First-principles data

Ge₂I₃Br (space group R3̄m) was studied in DFT-HSE06, where its computed E_g^dir equals 2.47 eV.

Within DFT-HSE06, CsBiF6 (space group R-3) is found to have a computed E_g^dir of 5.53 eV.

LiAlC (space group F4̄3m) was studied in DFT-HSE06, where its computed E_g^dir equals 4.40 eV.

NaSrP (space group P6̄2m) was studied in DFT-HSE06, where its computed E_g^dir equals 2.00 eV.

LiPbP (space group P6₃mc) was studied in DFT-HSE06, where its computed E_g^dir equals 1.22 eV.

Within DFT-r2SCAN, VPtSi (space group Pnma) is found to have a computed E_g^dir of 0.36 eV.

Na₃AuS₂ (space group R3̄c) was studied in DFT-HSE06, where its computed E_g^dir equals 3.98 eV.

TmOBr (space group P4/nmm) was studied in DFT-HSE06 (remark: 4f levels left out), where its computed E_g^dir equals 5.55 eV.

AgTiO(AsO₄) (space group P2₁/c) was studied in DFT-HSE06, where its computed E_g^dir equals 3.54 eV.

Within DFT-HSE06, anatase-type SnO₂ is found to have a computed E_g^dir of 3.95 eV. In the lab, SnO2 (rutile, P42/mnm) shows a band gap of 3.7 eV.

Within DFT-r2SCAN, KGaCr₂O₈ (space group C2/m) is found to have a computed E_g^dir of 2.74 eV.

Within DFT-r2SCAN, NaSr₂ReO₆ (space group P2₁/c) is found to have a computed E_g^dir of 2.70 eV.

K₂PdBr₆ (space group I4/m) was studied in r²SCAN+rVV10, where its computed E_g^dir equals 0.95 eV.

Within DFT-r2SCAN, LiTaSi₂O₇ (space group P2₁) is found to have a computed E_g^dir of 4.97 eV.

YbMg₄S₅ (space group I4/m) was studied in DFT-HSE06, where its computed E_g^dir equals 2.13 eV.

KFeSe₂ (space group C2/m) was studied in DFT-HSE06, where its computed E_g^dir equals 2.21 eV.

Within DFT-HSE06, BiPoI (space group P3̄m1) is found to have a computed E_g^dir of 1.00 eV.

Within DFT-HSE06, SnTa₂O₆ (space group P3̄1m) is found to have a computed E_g^dir of 3.53 eV, a mass density of 7.48 g cm⁻³ and an energy above the convex hull of competing phases of 70 meV atom⁻¹.

AgMoO₂(AsO₄) (space group P2₁2₁2₁) was studied in DFT-HSE06, where its computed E_g^dir equals 3.00 eV.

Within DFT-HSE06, Ag2AlBS4 (space group I-42m) is found to have a computed E_g^dir of 2.55 eV.

Cs₂Al[B(OH)₄](OH)₄ (space group P4/n) was studied in DFT-HSE06, where its computed E_g^dir equals 6.69 eV.

Li₂CN₂ (space group I4/mmm) was studied in DFT-HSE06, where its computed E_g^dir equals 4.91 eV.

Within DFT-r2SCAN, pyrite-type MgF₂ is found to have a computed E_g^dir of 8.03 eV. When MgF2 (P42/mnm) is measured, the band gap is 12.4 eV (reflectance).

Within DFT-HSE06, tetragonal SiS₂ is found to have a computed E_g^dir of 4.18 eV.